First-principles data

formula; symmetry; method; result; observed
double perovskite CoO₆Sr₂Te; -; HSE06; max. abs. magnetic moment per Co atom (within atomic spheres) 2.63 μ_B; ordered moment = 2.15 μB (for Co, 2.9 K, neutron powder diffraction)
monoclinic CdMoO₆P; P2₁/c, monoclinic; HSE06; max. abs. magnetic moment per Mo atom (within atomic spheres) 0.43 μ_B; -